Computed values

molybdenum palladium platinum silicide (Mo3PdPt2Si3) (No. 156); PET-OMat-S (machine-learned potential); mean atomic volume: 17.5 Å3/atom
Al2Mo (P-3m1); SevenNet-l3i5 (machine-learned potential); formation enthalpy: -0.22 eV per atom
TaNbNi6 (Pmm2), +0.75% biaxial strain in the (100) plane; SevenNet-l3i5 (machine-learned potential); mean atomic volume: 12.4 Å3/atom
LiLaHfTiO6 (No. 216), at 10 GPa; HSE06; calculated smallest direct gap: 4.003 eV
2H-WSe2 (No. 194), (0001) plane strained biaxially by +3%, remaining dimensions unchanged; PBE+D3(BJ); E_strained − E_unstrained: 24.58 meV/atom; average of the two in-plane principal stresses (tension taken as positive): 6.299 GPa
ordered W0.5Mo0.5N (No. 194); PBE; formation enthalpy: -0.27 eV per atom
tetragonal perovskite BaTiO3; GLLB-SC; electron effective mass m*: 0.82 m₀ [expt.: electron mass 6.5 m_e]
FeSe (P4/nmm); LDA (remark: doubtful); near-Fermi-level density of states (DOS, window half-width ≈ 0.2 eV): 0.755 states/eV per atom; average v_F: 2.518 10⁵ m/s
intermetallic MgIn3 (No. 123), initial space group P4/mmm; LDA (remark: doubtful); average v_F: 9.607 10⁵ m/s
manganese indium boride (Mn2InB2) (No. 65); PET-OMat-S (machine-learned potential); bulk modulus K: 154 GPa
SbScAl2O6 (No. 146); SevenNet-0 (machine-learned potential); C44: 68.81 GPa; Poisson's ratio ν_H in the Hill approximation: 0.273; aggregate compressional wave velocity V_P: 6.979 km/s; transverse sound velocity v_t of the polycrystalline aggregate: 3.903 km/s; Debye temperature from elastic wave velocities: 589.2 K
ZrSi5N8 (No. 6); PET-OMat-S (machine-learned potential) (remark: without LO-TO splitting); maximum zone-center phonon frequency (no LO-TO splitting): 1069 cm-1
nickel chromium oxide (NiCrO4) (No. 63), -1% [100] uniaxial strain; r2SCAN; mean atomic volume: 11.3 Å3/atom [expt.: unstrained NiCrO4 (Cmcm): volume 11.51 Å³/atom (diffraction)]
palladium germanide (Pd2Ge) (No. 194); PBEsol; mass per unit volume: 10.81 g/cm^3; average distance from each atom to its closest neighbor: 2.569 Å; length of lattice vector a: 4.264 Å; unit-cell parameter c: 5.569 Å; Pd-site bond distance averaged over the first neighbor shell: 2.777 Å [expt.: Pd2Ge (Fe2P type, P-62m): density 10.69 g/cm³ (X-ray density)]
Sc2In3Al3N8 (Cmm2), +1.5% shear strain between [100] and [001]; PBE; average distance from each atom to its closest neighbor: 2.016 Å; shortest In nearest-neighbour distance: 2.161 Å; distance from In to its farthest first-shell neighbor: 2.189 Å
rubidium platinum carbide (Rb2PtC2) (No. 164), at the lattice parameters of K2PtC2; PBEsol (remark: without LO-TO splitting); maximum zone-center phonon frequency (no LO-TO splitting): 1823 cm-1 [expt.: unstrained Rb2PtC2 (P-3m1): highest zone-centre phonon 1833 cm⁻¹ (powder, Raman)]